Simulation summary

We ran r2SCAN on ordered Hg0.5Zn0.5S0.75Te0.25 [R3m] (biaxially strained by +1% in the (11-20) plane) and found that its calculated E_gap is 0.00 eV.
We ran PET-OMat-S (machine-learned potential) on Ir4Co4Si3Ge [Pm] and found that its formation energy per atom is -0.37 eV/atom.
We ran PBEsol on La6FeCoC8 [P-1] and found that its V/N is 16.4 Å³ per atom.
We ran optB88-vdW on V5CrRu4 [P4/mmm] and found that its V/N is 13.4 Å³ per atom.
We ran PET-OMat-S (machine-learned potential) on TbMnSb2 [P4/nmm] and found that its formation energy per atom is -0.53 eV/atom.
When roquesite (copper indium sulfide) (at p = 3 GPa) is calculated with HSE06, the V/N is 20.6 Å³ per atom. Measurements on CuInS2 (I-42d) at ambient pressure find a volume of 21.04 Å³/atom (diffraction).
When Pd2NiSi4 [C2/m] (+1.6% uniaxial strain parallel to [100]) is calculated with r2SCAN, the calculated E_gap is 0.00 eV.
When LaRuIrAsP [Imm2] is calculated with MS0 (remark: doubtful: it includes the strain energy of another functional's geometry), the relative energy E_rel (reference: C2221 ordering) is -4.783 meV/atom.